Computed values

Task: estimate the RS-DDH result for K3AgZn2Se4 [Cm].
Answer: calculated smallest valence-to-conduction band gap at the same k-point 2.720 eV

Task: estimate the r2SCAN result for Ba₄PI₄Br [C2/m] (-0.8% biaxial strain in the (100) plane).
Answer: calculated smallest valence-to-conduction band gap at the same k-point 1.931 eV

Q: What does N12 give for sphalerite-type CdSe?
A: The calculated smallest valence-to-conduction band gap at the same k-point is 0.583 eV.
Measurements on CdSe (F-43m) find a band gap of 1.7 eV (zincblende, 300 K).

Q: What does PBEsol+D3 give for KGeSb [P6₃mc]?
A: The calculated smallest valence-to-conduction band gap at the same k-point is 0.389 eV.

Q: What does HSE06 give for CdZn2SeTe2 [Imm2]?
A: The calculated smallest valence-to-conduction band gap at the same k-point is 1.885 eV.

Task: estimate the HSE06 result for K2TlVSe4 [I-42m] (at 1 GPa).
Answer: calculated smallest valence-to-conduction band gap at the same k-point 2.176 eV

Q: What does GLLB-SC give for AlSb [P4₂/mnm]?
A: The calculated smallest valence-to-conduction band gap at the same k-point is 1.750 eV.
As measured, AlSb (zincblende, F-43m) has a smallest direct gap of 2.3 eV (0 K, at zone centre).

Task: estimate the B1WC result for MoO₃ [P6₃] (-2.4% biaxial strain in the (10-10) plane).
Answer: calculated smallest valence-to-conduction band gap at the same k-point 3.713 eV
Experimentally, MoO3 (orthorhombic alpha-MoO3, Pnma) has a smallest direct gap of 3.2 eV (nanostructure, diffuse reflectance spectroscopy).

Task: estimate the HSE06 result for YScO₃ [P6₃/mmc].
Answer: calculated smallest valence-to-conduction band gap at the same k-point 4.921 eV

Task: estimate the GW (G0W0@PBEsol) result for w-BN [P6₃mc] (-4.5% uniaxial strain along [11-20], other dimensions held).
Answer: calculated smallest valence-to-conduction band gap at the same k-point 9.936 eV
In the lab, BN (hexagonal (h-BN), P63/mmc) shows a smallest direct gap of 6.45 eV (film, doped, 300 K, photocurrent excitation spectroscopy).

Task: estimate the HISS result for 2H-CuGaO2 [P63/mmc].
Answer: calculated smallest valence-to-conduction band gap at the same k-point 4.470 eV
Experimentally, CuGaO2 (Pna21) has a band gap of 1.47 eV (powder, diffuse reflectance absorption edge).

Q: What does HSE06 give for InGa₃NP₂As [Pmm2] (-3% biaxial strain in the (001) plane)?
A: The calculated smallest valence-to-conduction band gap at the same k-point is 0.601 eV.

Q: What does HSE06 give for PbSc₂HfO₆ [R3]?
A: The calculated smallest valence-to-conduction band gap at the same k-point is 4.308 eV.

Task: estimate the HSE12 result for Ga₂BAs₃ [I-4m2] (+3% biaxial strain in the (001) plane, other dimensions held).
Answer: calculated smallest valence-to-conduction band gap at the same k-point 1.407 eV

Task: estimate the DD-PBE0 result for ordered ZnS₀.₅Te₀.₅ [P-4m2] (+1.6% uniaxial strain along [001], other dimensions held).
Answer: calculated smallest valence-to-conduction band gap at the same k-point 1.714 eV

Task: estimate the DSH result for Sc₄GaAlN₆ [Amm2] (on the lattice of Sc4InAlN6).
Answer: calculated smallest valence-to-conduction band gap at the same k-point 1.984 eV

Task: estimate the DD-RSH-CAM result for BaZrO₃ [Imma] (on the lattice of SrZrO3).
Answer: calculated smallest valence-to-conduction band gap at the same k-point 6.019 eV
Experiment gives unstrained BaZrO3 (cubic perovskite, Pm-3m) a smallest direct gap of 4.89 eV (UV-visible transmittance).

Task: estimate the rev-vdW-DF2 result for B₃N₂As [R32].
Answer: calculated smallest valence-to-conduction band gap at the same k-point 1.587 eV

Q: What does evGW0@r2SCAN give for ScInGa₂N₄ [I-4]?
A: The calculated smallest valence-to-conduction band gap at the same k-point is 3.084 eV.

Task: estimate the HSE06 result for Hg₂Mg₄SeTe₅ [P3m1] (-0.8% uniaxial strain along [11-20]).
Answer: calculated smallest valence-to-conduction band gap at the same k-point 0.681 eV

Q: What does HSE06 give for B₂PAs [P-4m2]?
A: The calculated smallest valence-to-conduction band gap at the same k-point is 2.028 eV.

Task: estimate the HSE06 result for chalcopyrite AgFeSe₂ [I-42d].
Answer: calculated smallest valence-to-conduction band gap at the same k-point 1.821 eV and maximum site-projected spin moment 3.796 μ_B

Task: estimate the PBEsol result for FrRbAg2Te2 [P-3m1] (+1.12% shear strain between [11-20] and [1-100]).
Answer: calculated smallest valence-to-conduction band gap at the same k-point 0.348 eV

Q: What does r2SCAN give for post-perovskite MgGeO3 [Cmcm] (+1% biaxial strain in the (010) plane)?
A: The calculated smallest valence-to-conduction band gap at the same k-point is 3.501 eV.
When unstrained MgGeO3 (Pbca) is measured, the optical gap is 5.68 eV (polycrystal, 295 K, diffuse reflectance).

Q: What does M05-2X give for SrGaTaO5 [C2/c]?
A: The calculated smallest valence-to-conduction band gap at the same k-point is 8.791 eV.

Q: What does TASK give for PbTi2O5 [Pmmn] (at 6 GPa)?
A: The calculated smallest valence-to-conduction band gap at the same k-point is 2.825 eV.

Q: What does PBEsol0 give for HgO [P3₂21]?
A: The calculated smallest valence-to-conduction band gap at the same k-point is 3.055 eV.

Q: What does PBEsol give for Mg₂AgInSe₄ [I-42m]?
A: The calculated smallest valence-to-conduction band gap at the same k-point is 1.088 eV.

Q: What does HSE06 give for Li₄OBr₂ [I4/mmm] (+0.75% uniaxial strain along [110])?
A: The calculated smallest valence-to-conduction band gap at the same k-point is 6.171 eV, the elastic strain energy is 0.164 meV atom⁻¹ and the axial stress under uniaxial loading (tensile positive) is 0.458 GPa.

Q: What does HSE06 give for YAlO3 [P3m1] (-2% biaxial strain in the (0001) plane)?
A: The calculated smallest valence-to-conduction band gap at the same k-point is 4.954 eV.

Q: What does mTASK give for Cd₅SSeTe₃ [R3m] (-0.8% uniaxial strain along [0001])?
A: The calculated smallest valence-to-conduction band gap at the same k-point is 1.610 eV.

Task: estimate the HSE06 result for SrAg₂Se₂ [P-3m1].
Answer: calculated smallest valence-to-conduction band gap at the same k-point 1.461 eV